DFT results

| crystal | symmetry | system | theory | result | measured |
|---|---|---|---|---|---|
| Th2CO2 | P-3m1 | carriers: both | PBEsol, with HSE06's band energies | μe (best axis, full e–ph matrix elements) 92 cm2/V·s; basal-plane electron mobility (tetragonal, trigonal or hexagonal crystal) 89 cm2/V·s; electron mobility along the c axis of a tetragonal, trigonal or hexagonal crystal 92 cm2/V·s; electron weighted mobility μw (mobility × DOS mass^(3/2)) 150 cm2/V·s; electron transport relaxation time τe 33 fs; magnitude of the thermoelectric power α for electron doping of 10¹⁸ cm⁻³ within that model 480 μV K⁻¹ | - |
| CoFe3Rh8O16 | P-4m2 | pH: 7 | a Pourbaix diagram (r²SCAN+U, with tabulated energies of ions and oxides) | ΔG_pbx (pH 7, 1.23 V) 0.27 eV per atom; fraction of non-O, non-H atoms dissolved or released as gas at pH 7 and 1.23 V 0.00 %; volume ratio of oxygen-containing solid products to the parent phase at pH 7 and 1.23 V 1.1 | - |
| NaNiGa2Al4 | P4/mmm | - | DFT (r2SCAN) | D_calc 3.88 g/cm3; ΔE vs. competing phases 27 meV atom⁻¹; cohesive energy 3.51 eV per atom; N(EF) 0.29 per eV per atom | - |
| orthorhombic BiVO4 | - | temperature: 300 | Boltzmann equation in PET-MAD, on a structure that the potential relaxed and DFT didn't | orientationally averaged κph at T = 300 K from the BTE with MLIP force constants 1.45 W/(m K); κL along the highest-κL direction (BTE, MLIP, 300 K) 1.76 W/(m K); lowest principal lattice thermal conductivity (LTC) at 300 K from a phonon BTE calculation with a machine learning potential (MLP) 0.93 W/(m K); κL,max/κL,min at 300 K (MLIP, BTE) 1.88; isotopically pure mean κL at 300 K (MLIP, BTE) 1.45 W/(m K); avg. phonon linewidth/frequency (300 K, BTE, ML potential) 5.63 % | BiVO4 (C2/c): thermal conductivity = 1.74 W/(m K) (polycrystal, 96% dense, 295 K, laser flash diffusivity with DSC heat capacity) |
| Li3Al2Ge3 | P6_3/mcm | - | DFT (r2SCAN) | E_f -0.14 eV per atom | - |
| Li5B6C6 | P-31m | - | DFT (r2SCAN) | D_calc 2.08 g/cm3; ΔE vs. competing phases 57 meV atom⁻¹; cohesive energy 5.68 eV per atom; N(EF) 0.21 per eV per atom | - |
| Ca3LaO4 | Pm-3m | - | DFT (r2SCAN) | transparency bandwidth above the lowest plasmon energy 3.38 eV; hyperbolic bandwidth 0.00 eV; C* 68; perceptual lightness L* 36; a* value 64; CIE 1976 colour parameter b* 24 | - |
| Pd6BH2 | C2/m | - | DFT (r2SCAN) | net magnetization 0.00 Bohr magnetons per atom | - |
| Mg8Ti3TaCO7N4 | P3m1 | - | r²SCAN, for the best-conducting or the mean polarisation | energy of the lowest-lying plasmon mode for the most conducting or the mean polarization 1.79 eV | - |
| SrMg2Si2 | I4/mmm | - | r²SCANh | E_f -0.38 eV per atom | - |
| Ti2TcRu | Fm-3m | spin-orbit: if heavy | DFT (r2SCAN) | logarithmically averaged phonon energy ħω_log 24.3 meV; λ⟨ω²⟩ (r2SCAN, with any SOC correction) 215 meV² | - |
| Ca3La7Ce3N13 (311) | Cm | - | DFT (r2SCAN) | surface energy σ 0.71 J/m² | - |
| RbTlGa2Te3 | P2/m | - | r²SCAN+rVV10 | mean atomic volume 34.5 A^3/atom | - |
| baddeleyite TiO2 | - | - | the Bethe-Salpeter equation (on r²SCAN's bands) | BSE binding energy of the lowest singlet exciton 0.358 eV; splitting between the lowest singlet and the lowest bright exciton 0.000 meV; E(first non-dark singlet) − E(S1) 0.000 meV; total oscillator strength of the lowest bright exciton 1.07 per nm³; lowest bright exciton oscillator strength for optimally polarised light 3.2 per nm³; ΔEST 30.5 meV | TiO2 (rutile, P42/mnm): exciton binding energy = 4 meV, or 0.004 eV |
| Re3Cu3As4 | R-3 | - | DFT (r2SCAN) | modulus of rigidity 45 GPa; Young modulus 122 GPa | - |
| LiNbO3-type NiTiO3 | - | - | r²SCAN+U | E_f -2.47 eV per atom | NiTiO3 (R-3): formation enthalpy = -1202.4 kJ/mol (298 K) |
| HgZnTe2 | P-4m2 | - | hybrid DFT (HSE06) | computed electronic band gap 0.90 eV | - |
| FeSn2SbO8 | Immm | - | r²SCAN+U | E_f -1.82 eV per atom | - |
| GeSiS3 | P2_1/c | - | r²SCAN+rVV10 | lattice thermal conductivity along the most conductive direction at 300 K (BTE, r2SCAN) 3.44 W/(m K) | - |
| HfTiO4 | C2/c | - | DFT (r2SCAN) | net magnetization 0.00 Bohr magnetons per atom | - |
| Mn17Fe12 | I-43m | - | DFT (r2SCAN) | E_f 0.11 eV per atom | - |
| Ca3WO6 | Pc | temperature: 300 | hybrid DFT (HSE06) | BTE-calculated κ_latt in the direction of easiest heat flow at 300 K (DFT-HSE06) 2.56 W/(m K); isotropic average of κl at 300 K in the absence of isotopic disorder (HSE06 Boltzmann transport calculation) 2.28 W/(m K); 4-phonon scattering normalised by total scattering for heat-transporting modes at 300 K (phonon Boltzmann equation, HSE06 hybrid DFT) 7.3 %; Λ at κ_cum/κL = 0.5 (HSE06 phonon BTE, 300 K) 21.3 nm; a-axis lattice thermal conductivity at 300 K (BTE, HSE06) 2.56 W/(m K); b-axis lattice thermal conductivity at 300 K (HSE06, phonon BTE) 2.08 W/(m K) | - |
| Li3Ca2N2 | R-3m | - | DFT (r2SCAN) | net magnetization 0.00 Bohr magnetons per atom | - |
| Ga2Ti2O7 | I4/m | (110) surface | DFT (r2SCAN) | surface energy σ 0.89 J/m² | - |